Comparing methods with experiment: volume

### CePtAl (Pnma)
| source | value | notes |
|---|---|---|
| expt. | 20.89 Å³/atom | diffraction |
| r2SCAN meta-GGA | 20.94 Å³/atom | calculated |

### CsDyCdSe3 (Cmcm)
| source | value | notes |
|---|---|---|
| expt. | 31.00 Å³/atom | 153 K, diffraction |
| r2SCAN meta-GGA | 31.97 Å³/atom | calculated |
| PBE0 | 32.21 Å³/atom | calculated |
| DFT-LDA | 28.94 Å³/atom | calculated |

### alpha-BiBr (C2/m)
| source | value | notes |
|---|---|---|
| expt. | 33.90 Å³/atom | diffraction |
| r2SCAN+D4 | 35.42 Å³/atom | calculated |
| r2SCAN+rVV10 | 34.65 Å³/atom | calculated |

### MgO (Fm-3m)
| source | value | notes |
|---|---|---|
| expt. | 9.31 Å³/atom | 296 K, diffraction |
| a learned potential, on a structure that the potential relaxed and DFT didn't, by a learned potential, on a structure that it relaxed and DFT didn't | 9.16 Å³/atom | calculated |

### C3H7O5P (P21/c)
| source | value | notes |
|---|---|---|
| expt. | 9.56 Å³/atom | 296 K, diffraction |
| r2SCAN+rVV10 | 8.87 Å³/atom | calculated |

### C9H6AuClN3PS3 (P-1)
| source | value | notes |
|---|---|---|
| expt. | 14.09 Å³/atom | 100 K, diffraction |
| expt. | 14.03 Å³/atom | 100 K, diffraction |
| r2SCAN+D4 | 13.98 Å³/atom | calculated |
| rVV10 | 13.92 Å³/atom | calculated |
| r2SCAN+rVV10 | 13.68 Å³/atom | calculated |

### C2H7N7 (Pnma)
| source | value | notes |
|---|---|---|
| expt. | 10.49 Å³/atom | 273 K, diffraction |
| r2SCAN+rVV10 | 9.55 Å³/atom | calculated |

### Na3PS4 (P-421c)
| source | value | notes |
|---|---|---|
| expt. | 21.44 Å³/atom | 300 K, diffraction |
| GGA-PBEsol | 20.88 Å³/atom | calculated |
| DFT-LDA | 19.67 Å³/atom | calculated |
| PET-OMat-S (machine-learned potential) | 21.94 Å³/atom | calculated |

### EuPd2Al3 (P6/mmm)
| source | value | notes |
|---|---|---|
| expt. | 18.41 Å³/atom | diffraction |
| PBE+U | 18.86 Å³/atom | calculated |
| r2SCAN meta-GGA | 18.28 Å³/atom | calculated |

### C5HBrClN3S (P21/c)
| source | value | notes |
|---|---|---|
| expt. | 15.42 Å³/atom | 200 K, diffraction |
| r2SCAN+rVV10 | 14.93 Å³/atom | calculated |

### H2SeO4 (P212121)
| source | value | notes |
|---|---|---|
| expt. | 11.54 Å³/atom | diffraction |
| r2SCAN+D3(BJ) | 10.83 Å³/atom | calculated |
| r2SCAN+D4 | 11.04 Å³/atom | calculated |
| MACE-MPA-0+D3(BJ) (machine-learned potential) | 12.12 Å³/atom | calculated |

### C16H18O8Zn (C2)
| source | value | notes |
|---|---|---|
| expt. | 9.50 Å³/atom | 296 K, diffraction |
| r2SCAN+rVV10 | 8.81 Å³/atom | calculated |

### monoclinic Ni3(AsO4)2
| source | value | notes |
|---|---|---|
| expt. | 10.79 Å³/atom | diffraction |
| r2SCAN+U | 10.84 Å³/atom | calculated |

### C3H9In (P42/n)
| source | value | notes |
|---|---|---|
| expt. | 10.27 Å³/atom | 100 K, diffraction |
| HSE06+D3(BJ) | 9.877 Å³/atom | calculated |
| PET-OMat-S+D3(BJ) (machine-learned potential) | 9.836 Å³/atom | calculated |
| r2SCAN+D3(BJ) | 9.73 Å³/atom | calculated |

### C12H18N8O2 (P-1)
| source | value | notes |
|---|---|---|
| expt. | 9.44 Å³/atom | 123 K, diffraction |
| r2SCAN+rVV10 | 8.97 Å³/atom | calculated |

### Ta2O3(TeO3)2 (P21/c)
| source | value | notes |
|---|---|---|
| expt. | 14.55 Å³/atom | diffraction |
| r2SCAN meta-GGA | 14.94 Å³/atom | calculated |
| HSE06 hybrid DFT | 15.12 Å³/atom | calculated |
| r2SCAN+rVV10 | 14.53 Å³/atom | calculated |